A15 Mo₃Pt in Pm3̄n, at 20 GPa / HSE12s / calculated VBM–CBM gap 0.00 eV [observed: Mo3Pt (A15, Pm-3n) at ambient pressure: band gap = 0 eV (a metal, no gap)]
BeHgGe₂N₄ in C222 / PET-MAD-S 1.6 (machine-learned potential) / volume per atom 16.2 Å3/atom
C₃NH₅I, nanosheet, on the lattice of C3NH5Br / HSE06 / minimum optical phonon frequency ω_min at the Γ point (imaginary modes negative) 18.88 1/cm
WPt₂S₄Se₂ in P3m1 / r2SCAN+rVV10 / DOS near E_F (about ±0.2 eV) 0.120 states/eV per atom
Au2CuPbS4 in I-42m / HSE06 / E_f -0.02 eV atom⁻¹
C₁₆H₁₁ClO in P1 / LDA (remark: doubtful: it includes the strain energy of another functional's geometry) / E_f -0.08 eV atom⁻¹
Ru₂CuNiAl₄ in P4mm / mBEEF / E_f -0.72 eV atom⁻¹
BaLiBi in P63/mmc / M06-2X / calculated lowest direct bandgap 3.266 eV
ZnInSbTe in R3m / PBEsol / E_f -0.20 eV atom⁻¹
La₂Ni₃MnGe₄ in P4̄m2 / r2SCAN / cell parameter a 4.192 angstrom / length of lattice vector c 10.07 angstrom / density ρ 7.502 g/cm3 / mean nearest-neighbour (NN) spacing 2.598 angstrom
BaHfN2 in P4/nmm / HSE06 / calculated lowest direct bandgap 2.329 eV [observed: smallest direct gap = 2.18 eV (298 K, diffuse reflectance)]
Mg₃S₂Se in Imm2 / r2SCANh (remark: doubtful: it includes the strain energy of another functional's geometry) / energy per atom referenced to the Cc atomic arrangement 0.250 meV atom⁻¹